## BaNiCo₂F₈ (P1̄)
r²SCAN+U results
volume: 14.1 Å³ per atom

## K₄MnS₄ (P4₂/nmc)
r²SCAN+rVV10 results
volume: 28.1 Å³ per atom

## YCo2Zn10 (Fmmm)
DFT (r2SCAN) results
volume: 14.5 Å³ per atom

## Rb3Tm3NpS8 (R-3m)
r²SCAN+rVV10 results
volume: 27.9 Å³ per atom

## C₉H₅ClN₂O₂ (P1̄)
r²SCAN+rVV10 results
volume: 10.2 Å³ per atom
experiment: volume = 10.95 Å³/atom (293 K, diffraction)

## SrPdAl (Pnma)
DFT (r2SCAN) results
volume: 23.1 Å³ per atom

## MgPd2Sb (P63/mmc)
DFT (r2SCAN) results
volume: 17.9 Å³ per atom

## CuAu₅Bi (P4/mmm)
DFT (r2SCAN) results
volume: 19.6 Å³ per atom